## zinc aluminum technetium sulfide (ZnAl₄TcS₈) [Pmn2₁], double counting: following, kelvin: 600
PBEsol+DMFT at 600 K results
share of the density of states projected onto magnetic ions at the poorer edge of that gap: 0.0 %

## PaBeGe [P4/nmm]
r²SCAN results
calculated density: 9.80 g cm⁻³
energy relative to competing phases: 268 meV atom⁻¹
energy of cohesion: 4.88 eV/atom
density of states at the Fermi level: 1.15 per eV per atom

## nickel hafnium telluride (Ni₂HfTe₂) [P2₁/m]
r²SCAN results
heat of formation: -0.6 eV/atom

## Li₅CdGeBi [R3m]
HSE results
volume per atom: 18 Å³/atom

## HgIBr [Cmc2₁]
r2SCAN+rVV10 results
calculated bandgap energy: 2.3 eV
observed: HgIBr (alloy, Cmc21): band gap 2.7 eV (approximate absorption edge from UV-vis diffuse reflectance)

## bismuth chloride (BiCl₃) [Pnma]
GGA-PBE results
net magnetization: 0.0 μB per atom

## Ba2Cr(BO3)2 [C2/m]
r2SCAN+U+rVV10 results
volume per atom: 13 Å³/atom

## CsK2Zn3As3 [P-6m2]
HSEsol results
calculated bandgap energy: 1.1 eV

## intermetallic MgRhGa [P4/nmm]
r²SCAN results
volume per atom: 17 Å³/atom

## magnesium indium telluride (MgIn₂Te₄) [I4̄2m]
HSE results
calculated bandgap energy: 1.2 eV

## Fe3Co [P4/mmm], transition: Curie
PBE force theorem, Monte Carlo results
force-theorem Curie point: 1646 K

## Be₃BrF₅ [P1]
HSE results
calculated bandgap energy: 7.1 eV

## potassium palladium selenide (K₄PdSe₄) [Ama2]
r2SCAN+rVV10 results
heat of formation: -1.0 eV/atom

## GaBe₂AsTe₂ [P3m1]
HSE results
calculated bandgap energy: 2.0 eV

## sodium lanthanum copper phosphide (NaLaCu₂P₂) [P3̄m1]
r²SCAN results
volume per atom: 19 Å³/atom

## Cr₂KSbO₆ [P6₃/m]
r²SCAN results
heat of formation: -2.1 eV/atom